Calculated properties

At the LAK level, GaInPSb (space group R3m) ([0001] axis strained uniaxially by -0.8%) shows a V/N of 28.5 A^3/atom.

At the PBE level, In (space group Fm-3m) shows a V/N of 27.2 A^3/atom. As measured, In (I4/mmm) has a volume of 26.14 Å³/atom (diffraction).

According to rev-vdW-DF2, BAs (space group P63/mmc) (+4.5% uniaxial strain along [11-20]) has a V/N of 19.1 A^3/atom. Measurements on unstrained BAs (F-43m) find a volume of 13.63 Å³/atom (diffraction).

According to Tersoff (force field), SiO₂ (space group P6₂22) ((0001)-plane biaxial strain: +0.5%) has a V/N of 14.3 A^3/atom. In the lab, unstrained SiO2 (P6222) shows a volume of 13.23 Å³/atom (diffraction).

At the PBE level, CrMnPt₂Cd₂ (space group Pm) shows a V/N of 20.3 A^3/atom.

At the WC level, CaMg2Bi2 (space group P-3m1) shows a V/N of 29.5 A^3/atom. As measured, CaMg2Bi2 (P-3m1) has a volume of 29.57 Å³/atom (173 K, diffraction).

According to PBE, Sr3HfMn2O9 (space group P4/mmm) (remark: not the ground state) has a V/N of 12.4 A^3/atom.

According to MACE-MPA-0 (machine-learned potential), Ga2AlP3 (space group I-4m2) has a V/N of 20.8 A^3/atom.

At the PBEsol level, WPt₆Al₆ (space group Cm) shows a V/N of 15.9 A^3/atom.

According to PBE+U, Li₃Fe₂SnO₆ (space group P-1) has a V/N of 10.0 A^3/atom.

At the PBE+D3(BJ) level, SrAgAs (space group P6₃/mmc) shows a V/N of 24.2 A^3/atom. When it is measured, the volume is 24.55 Å³/atom (diffraction).

According to PBEsol, Cr3Ir (space group Pm-3n) (-0.8% uniaxial strain along [110]) has a V/N of 12.1 A^3/atom. When unstrained Cr3Ir (Pm-3n) is measured, the volume is 12.85 Å³/atom (diffraction).

At the PET-OMAD-S (machine-learned potential) level, PbHgSSe (space group P3m1) (external pressure of 2 GPa) shows a V/N of 30.2 A^3/atom.

At the PBE level, YScSb₄ (space group Amm2) (external pressure of 0.5 GPa) shows a V/N of 25.9 A^3/atom.

At the MACE-MPA-0 (machine-learned potential) level, Pt₅CoSi₂Ge (space group Pm) shows a V/N of 14.5 A^3/atom.

At the PBE level, TaNbN₂ (space group Amm2) ([100] axis strained uniaxially by -1%) shows a V/N of 10.7 A^3/atom.

At the PBEsol level, Cd₂SeTe (space group R3m) ((0001)-plane biaxial strain: +2%) shows a V/N of 31.9 A^3/atom.

At the LDA level, PbCdSe₂ (space group Cm) shows a V/N of 24.9 A^3/atom.

At the CHGNet 0.3.0 (machine-learned potential) level, K₄ZnP₂ (space group R-3m) shows a V/N of 33.8 A^3/atom. When it is measured, the volume is 34.53 Å³/atom (diffraction).

At the CHGNet 0.3.0 (machine-learned potential) level, CaF2-type NiSi₂ shows a V/N of 13.1 A^3/atom. Experimentally, NiSi2 (Fm-3m) has a volume of 13.17 Å³/atom (diffraction).

According to PET-OMat-S+D3(BJ) (machine-learned potential), VCl₂ (space group C2/m) ((001)-plane biaxial strain: -3%) (remark: doubtful: it relaxed to a cell whose proportions differ from the given one's by over 8%) has a V/N of 20.1 A^3/atom.

At the LDA level, Na₂O (space group Pn-3m) shows a V/N of 19.9 A^3/atom. Experiment gives Na2O (Fm-3m) a volume of 14.25 Å³/atom (diffraction).

According to CHGNet 0.3.0 (machine-learned potential), rock-salt LaAs has a V/N of 29.0 A^3/atom. Experimentally, LaAs (Fm-3m) has a volume of 28.72 Å³/atom (diffraction).

According to PBEsol, WC-type TaC has a V/N of 11.3 A^3/atom. In the lab, TaC (Fm-3m) shows a volume of 11.04 Å³/atom (diffraction).